Computed values

CsRbK₂I₄ [P2/m] / DFT-PBEsol (remark: without LO-TO splitting) / maximum zone-center phonon frequency (no LO-TO splitting): 112 cm⁻¹
GdScO3 [Pnma] / HISS (remark: without LO-TO splitting) / maximum zone-center phonon frequency (no LO-TO splitting): 689 cm⁻¹ [lab value: highest zone-centre phonon = 669 cm⁻¹ (single crystal, polarized Raman scattering at room temperature)]
TiPd₇ [I4/mmm], biaxially strained by +1.2% in the (100) plane / DFT-r2SCAN (remark: without LO-TO splitting) / maximum zone-center phonon frequency (no LO-TO splitting): 218 cm⁻¹
BaO3 [Aea2], at 7.5 GPa / optB88-vdW (remark: without LO-TO splitting) / maximum zone-center phonon frequency (no LO-TO splitting): 868 cm⁻¹
BAl6P6As [R3m] / PET-MAD-S 1.6 (machine-learned potential) (remark: without LO-TO splitting) / maximum zone-center phonon frequency (no LO-TO splitting): 700 cm⁻¹
Ti₂TaNi [P4/mmm], same cell size and shape as Ti₂MoNi / DFT-r2SCAN (remark: without LO-TO splitting) / maximum zone-center phonon frequency (no LO-TO splitting): 299 cm⁻¹
TiS3 [Cmcm] / r2SCAN+D3(BJ) (remark: without LO-TO splitting) / maximum zone-center phonon frequency (no LO-TO splitting): 571 cm⁻¹ [lab value: TiS3 (monoclinic, P21/m): highest zone-centre phonon = 556 cm⁻¹ (300 K, Raman spectroscopy)]
Mg₄LaY [F4̄3m], biaxially strained by -3% in the (110) plane / DFT-PBEsol (remark: without LO-TO splitting) / maximum zone-center phonon frequency (no LO-TO splitting): 344 cm⁻¹
SnSi₃ [P3m1] / DFT-PBEsol (remark: without LO-TO splitting) / maximum zone-center phonon frequency (no LO-TO splitting): 457 cm⁻¹
Al₃PAs₂ [Pmm2] / PET-OMat-S+D3(BJ) (machine-learned potential) (remark: without LO-TO splitting) / maximum zone-center phonon frequency (no LO-TO splitting): 439 cm⁻¹
3R-cuprous aluminate, uniaxial [0001] strain of +2% / DFT-PBEsol (remark: without LO-TO splitting) / maximum zone-center phonon frequency (no LO-TO splitting): 721 cm⁻¹ [lab value: unstrained CuAlO2 (delafossite, R-3m): highest zone-centre phonon = 767 cm⁻¹ (powder, Raman spectroscopy)]
MgPb₂SnS₄ [P2/m], uniaxial [100] strain of +2.4% / DFT-r2SCAN (remark: without LO-TO splitting) / maximum zone-center phonon frequency (no LO-TO splitting): 247 cm⁻¹
GeSi₆C [R3m] / DFT-r2SCAN (remark: without LO-TO splitting) / maximum zone-center phonon frequency (no LO-TO splitting): 743 cm⁻¹
In₂Ga₂As₃Sb [P3m1], +1.6% [11̄00] uniaxial strain, lateral dimensions fixed / PET-OMAD-S (machine-learned potential) (remark: without LO-TO splitting) / maximum zone-center phonon frequency (no LO-TO splitting): 237 cm⁻¹
GaSe [Pnnm] / DFT-PBEsol (remark: without LO-TO splitting) / maximum zone-center phonon frequency (no LO-TO splitting): 292 cm⁻¹ [lab value: GaSe (ε, P-6m2): highest zone-centre phonon = 307.8 cm⁻¹ (298 K, A1' mode, Raman)]
InGa₂AlAs₄ [P4̄2m] / MACE-MPA-0 (machine-learned potential) (remark: without LO-TO splitting) / maximum zone-center phonon frequency (no LO-TO splitting): 322 cm⁻¹